HgSnNP (P3m1), (11-20) surface, 7.9 Å film by HSEsol => computed minimum direct band gap 1.353 eV
AlGa₄InN₆ (010) (Cm), t_film = 9.8 Å by r2SCAN+D3(BJ)-ATM => computed minimum direct band gap 2.119 eV
ZnSiCl₆ (R-3) by DFT-PBE => computed minimum direct band gap 2.247 eV
ordered Mg₀.₅Zn₀.₅S₀.₇₅Se₀.₂₅ (11-20) (P3m1), t_film = 9.9 Å by r2SCANh => computed minimum direct band gap 3.623 eV
ordered Ge₀.₇₅Si₀.₂₅ (100) (P-4m2), H-passivated thin film, t = 13.9 Å by DFT-r2SCAN => computed minimum direct band gap 1.076 eV
rutile HfO2 (P42/mnm), (001) surface, 11.2 Å film by DFT-PBEsol (remark: doubtful) => computed minimum direct band gap 3.513 eV; vs experiment: bulk HfO2 (monoclinic, P21/c): smallest direct gap = 5.61 eV (powder, 300 K, diffuse reflectance)
InGaSeTe (P3m1) by DFT (LDA) => computed minimum direct band gap 0.282 eV
MoSeTe (R3m) by DFT (LDA) => computed minimum direct band gap 1.413 eV
ordered Na₀.₅Li₀.₅AlSe₂ (C222₁) by DFT-PBEsol => computed minimum direct band gap 2.519 eV
ordered Hf₀.₅Zr₀.₅S₂ (C2/m) by DFT (LDA) => computed minimum direct band gap 0.436 eV
ordered PbSe₀.₅Te₀.₅ (11-20) (R-3m), t_film = 8.8 Å by HSE03 => computed minimum direct band gap 1.244 eV; vs experiment: bulk PbSe0.5Te0.5 (alloy, Fm-3m): band gap = 0.3 eV (300 K, optical gap)
Al₂GaPAs₂ (11-20) (P3m1), t_film = 5.9 Å by DFT-PBE => computed minimum direct band gap 0.454 eV
Sb₂Te₃ (Pnma), 2D slab, 2 ML by HSE06@PBE => computed minimum direct band gap 0.966 eV
BN (Fmm2) by DFT (LDA) => computed minimum direct band gap 4.368 eV; vs experiment: BN (hexagonal (h-BN), P63/mmc): smallest direct gap = 6.4 eV (film, 300 K, photocurrent spectroscopy)
zinc-blende AlP (F-43m), (110) surface, 9.7 Å film by DFT-HSE06 => computed minimum direct band gap 2.005 eV; vs experiment: bulk AlP (F-43m): smallest direct gap = 3.62 eV (experimental value from Madelung's handbook)
orthorhombic Bi₂Se₃ (100) (Pnma), t_film = 5.8 Å by DFT-PBE => computed minimum direct band gap 1.236 eV; vs experiment: bulk Bi2Se3 (tetradymite, R-3m): band gap = 0.27 eV (298 K)